We ran SCAN on tetragonal Cr₂SrAs₂ (I4/mmm, #139) and found that its calculated bandgap is 0.00 eV. In the lab, it shows a band gap of 0 eV (metallic, no gap).
When trigonal SnHfS₄ (P-3m1, #164) (-1.6% [11-20] uniaxial strain) is calculated with r²SCAN+D3(BJ) (remark: doubtful), the hole effective mass (harmonic mean over directions) is 0.402 m0.
We ran DFT-PBEsol on rhombohedral Ti₄CN₃ (R-3m, #166) and found that its V/N is 9.5 Å³/atom.
We ran DFT-PBE on Ti3Co3Si2Ge (P-6) (+1% biaxial strain in the (0001) plane) and found that its net spin moment is 0.09 μ_B/atom.
We ran DFT-HSE06 on a sheet of InTe (on the lattice of InSe) and found that its valence band maximum below the vacuum level is 5.18 eV.
When tetragonal AlCo₂Nb (P4/mmm, #123) is calculated with SevenNet-0 (machine-learned potential), the modulus of rigidity (Hill average) is 45.48 GPa, the Young's modulus (Voigt–Reuss–Hill average) is 127.8 GPa, the elastic tensor component C11 is 270.5 GPa, the elastic tensor component C12 is 184.0 GPa, the elastic tensor component C13 is 196.1 GPa and the elastic tensor component C33 is 330.8 GPa.
We ran DFT-PBE on Cd3Hg2Te5 (R3m) (at 1.5 GPa) and found that its cell parameter a is 4.636 Å, its lattice parameter c is 56.61 Å, its density is 6.509 g/cm³, its mean nearest-neighbor separation is 2.834 Å, its minimum distance from Cd to its nearest neighbors is 2.830 Å and its maximum distance from Cd to its first-shell neighbors is 2.835 Å.
We ran DFT-PBEsol on orthorhombic ordered Si₀.₅Ge₀.₅O₂ (Cmmm, #65) ((001) plane strained biaxially by -1.5%) and found that its total energy per atom referenced to zero strain is 6.107 meV atom⁻¹ and its average in-plane normal stress (+ tensile, − compressive) is -7.324 GPa.
We ran WC on tetragonal Al₂YLuO₆ (P4/mmm, #123) and found that its conduction-band effective mass is 0.45 m0.
We ran MS2 on a 2D slab of HfS₂ and found that its hole effective mass (harmonic mean over directions) is 0.268 m0.
When tetragonal InSc₂YN₄ (I4/mmm, #139) is calculated with DFT (LDA), the V/N is 12.1 Å³/atom.
When orthorhombic LiHS (Ama2, #40) ([001]–[010] shear strain: +6.75%) is calculated with DFT-PBEsol, the mean nearest-neighbor separation is 1.717 Å, the minimum distance from S to its nearest neighbors is 1.360 Å and the maximum distance from S to its first-shell neighbors is 1.362 Å.
We ran r²SCAN+D3(BJ) on orthorhombic Zn₂CaS₂Te (Imm2, #44) and found that its conduction-band effective mass is 0.23 m0.
We ran MACE-MPA-0 (machine-learned potential) on tetragonal AlCo₂Ta (P4/mmm, #123) (remark: doubtful: it relaxed to a cell whose proportions differ from the given one's by over 8%) and found that its bulk elastic modulus is 207 GPa.
When CaBe2As2 (P-3m1) (-1% uniaxial strain along [0001]) is calculated with PET-OMAD-S+D3(BJ) (machine-learned potential), the lowest Γ-point phonon frequency excluding acoustic modes (imaginary reported as negative) is 98.61 1/cm.
When cubic ordered Al₀.₂₅In₀.₇₅As (P-43m, #215) (cell parameters taken from AlGa₃As₄) is calculated with DFT-PBEsol (remark: without LO-TO splitting), the top zone-centre optical mode is 412 1/cm.
When gamma-AgMgSb ((001) plane strained biaxially by +2.4%) is calculated with DFT-PBEsol, the lowest Γ-point phonon frequency excluding acoustic modes (imaginary reported as negative) is 128.7 1/cm.
When α-Fe is calculated with EAM (force field), the V/N is 11.8 Å³/atom. When it is measured, the volume is 11.78 Å³/atom (298 K, diffraction).
We ran DFT (LDA) on MgTiO3 (P4mm) (at 10 GPa) (remark: doubtful) and found that its conduction-band effective mass is 0.73 m0.
When monoclinic NbTa₂HfC₄ (Cm, #8) (-2.25% biaxial strain in (001), no Poisson relaxation) is calculated with DFT-r2SCAN, the electronic density of states near the Fermi level (within about 0.2 eV) is 0.282 states/eV per atom, the total energy per atom referenced to zero strain is 30.37 meV atom⁻¹ and the average in-plane normal stress (+ tensile, − compressive) is -19.84 GPa.
We ran MACE-MPA-0 (machine-learned potential) on monoclinic Ga₃GdO₆ (C2/m, #12) and found that its modulus of rigidity (Hill average) is 54.84 GPa, its Young's modulus (Voigt–Reuss–Hill average) is 142.0 GPa, its Poisson's ratio (Voigt–Reuss–Hill average) is 0.295, its polycrystalline P-wave velocity is 5.619 km s⁻¹, its S-wave velocity of the polycrystalline material is 3.030 km s⁻¹ and its elastic Debye temperature θ_D is 429.9 K.
When La2LuAlO6 (C2/m) is calculated with optB88-vdW, the hole effective mass (harmonic mean over directions) is 1.418 m0.
When HoNi4As2 (P42/mnm) is calculated with DFT-PBE, the enthalpy of formation is -0.63 eV per atom.
We ran revPBE on hexagonal Pt₅Pd (P-6m2, #187) and found that its electronic density of states near the Fermi level (within about 0.2 eV) is 1.926 states/eV per atom.